DFT results

Task: estimate the LAK result for orthorhombic SrCaSi (Pnma).
Answer: ρ 2.54 g/cm3 and signed distance to the hull of all other phases (positive above) 52 meV atom⁻¹

Q: What does r2SCAN give for tetragonal Li2TiVO4 (I-4m2)?
A: The maximum magnetic moment on an individual atom is 1.69 μ_B, the magnetic polarization J is 0.00 T, the abs((N_↑ − N_↓)/(N_↑ + N_↓)) at E_F is 0.0 % and the FM stabilisation energy against the most favourable competing order is -152 meV per magnetic atom.

Task: estimate the r2SCAN result for triclinic Fe3V2O10 (P-1) (element: Fe).
Answer: site-to-site spread in ⁵⁷Fe isomer shift (δ_max − δ_min) 0.34 mm/s and line separation of the ⁵⁷Fe quadrupole doublet 1.05 mm/s

Task: estimate the r2SCAN+rVV10 result for tetragonal TcOF2 (I4/mcm).
Answer: E_form -2.02 eV/atom

Task: estimate the r2SCAN result for SrAgSb (P63/mmc).
Answer: magnetic moment 0.00 μB/atom

Q: What does r2SCAN give for monoclinic KAgPO4 (C2/c)?
A: The volume per atom is 14.3 Å³ per atom.

Task: estimate the r2SCAN+rVV10 result for tetragonal AgMn2InTe4 (I-42m).
Answer: magnetic moment 0.00 μB/atom

Task: estimate the r2SCAN+rVV10 result for orthorhombic BaCuF4 (Cmc21).
Answer: computed smallest direct gap 1.26 eV

Q: What does r2SCAN+rVV10 give for HfTaTe4 (C2/m)?
A: The E_form is -0.68 eV/atom.

Q: What does r2SCAN give for PbFCl-type LaSF?
A: The ρ is 5.51 g/cm3, the signed distance to the hull of all other phases (positive above) is -43 meV atom⁻¹ and the cohesive energy of the solid is 6.05 eV/atom.
In experiments on it, the density is 5.581 g/cm³ (tetragonal PbFCl type, X-ray density).

Task: estimate the r2SCAN result for rhombohedral LiLa2RuO6 (R-3).
Answer: volume per atom 12.1 Å³ per atom
Experiment gives LiLa2RuO6 (P21/c) a volume of 12.20 Å³/atom (diffraction).

Q: What does r2SCAN+D4 give for monoclinic C3S2Cl4 (Pc)?
A: The E_form is -0.05 eV/atom.

Q: What does DD-r2SCANH give for BeCN2 (I-4m2)?
A: The DD-r2SCANH minimum direct gap minus fundamental gap is 0.49 eV.

Q: What does an optimally tuned hybrid (PBE-based) give for orthorhombic TlHg2GaSe4 (I222)?
A: The tuned short-range exact-exchange admixture is 28.1 % and the ⟨r²⟩ − ⟨r⟩² of the Wannier function used for tuning is 2.87 Å².

Q: What does HSE06 give for monoclinic Zn2NiMn3O8 (C2/m)?
A: The electronic band gap at the HSE06 level is 1.41 eV.

Q: What does r2SCAN+U give for monoclinic CoScF6 (P21/c)?
A: The volume per atom is 13.5 Å³ per atom.

Q: What does PBEsol give for NaY2CuGe2 (Pmc21)?
A: The ρ is 5.62 g/cm3 and the N(E_F) is 0.19 per eV per atom.

Q: What does PBE+MBD give for trigonal BSF (P3m1) (scheme: MBD, parts: layers)?
A: The equilibrium volume V_0 at the PBE+MBD level is 14.10 Å³ per atom and the exfoliation energy in PBE+MBD is 13.3 meV/Å².

Task: estimate the HSE06 result for YCuSe2 (P3m1).
Answer: magnetic moment 0.00 μB/atom

Q: What does r2SCAN+rVV10 give for hexagonal Cs2ScInBr6 (P-6m2)?
A: The volume per atom is 38.2 Å³ per atom.

Q: What does r2SCAN give for Cs2AgCeBr6 (Fm-3m)?
A: The volume per atom is 37.6 Å³ per atom.

Q: What does r2SCAN give for CaPt(CN)2 (R-3m)?
A: The volume per atom is 16.6 Å³ per atom.

Task: estimate the r2SCAN+rVV10 result for orthorhombic K3Au3Bi2 (Cmce).
Answer: E_form -0.36 eV/atom

Task: estimate the r2SCAN result for monoclinic Ti6O11 (C2/m).
Answer: ρ 3.92 g/cm3, signed distance to the hull of all other phases (positive above) 53 meV atom⁻¹, cohesive energy of the solid 6.72 eV/atom and N(E_F) 0.38 per eV per atom
Measurements on Ti6O11 (P-1) find a cohesive energy of 6.5652 eV per atom (0 K).

Task: estimate the PBE result for monoclinic EuBeSiO4 (Cc).
Answer: ρ 4.90 g/cm3, signed distance to the hull of all other phases (positive above) -2 meV atom⁻¹ and cohesive energy of the solid 6.12 eV/atom

Q: What does r2SCANh give for Mg2HfTiO6 (R3)?
A: The volume per atom is 10.8 Å³ per atom.

Task: estimate the r2SCAN result for CoOsAs4 (C2/m).
Answer: ratio of the DOS at E_F to the average DOS on the emptier side 0.17 and mean DOS on the emptier side of the Fermi level 0.33 per eV per atom

Q: What does r2SCAN give for monoclinic Ba8Fe3N8 (C2/m)?
A: The E_form is -0.69 eV/atom.

Task: estimate the r2SCANh result for NaIrS2 (R-3m).
Answer: volume per atom 17.7 Å³ per atom

Q: What does r2SCAN give for tetragonal NaAuF4 (P42/m)?
A: The magnetic moment is 0.00 μB/atom.

Task: estimate the r2SCAN result for hexagonal NiSn (P63/mmc).
Answer: K_0 126 GPa

Task: estimate the r2SCAN result for tetragonal NaCoAs (P4/nmm).
Answer: ρ 4.98 g/cm3, signed distance to the hull of all other phases (positive above) 19 meV atom⁻¹, cohesive energy of the solid 3.22 eV/atom and N(E_F) 0.64 per eV per atom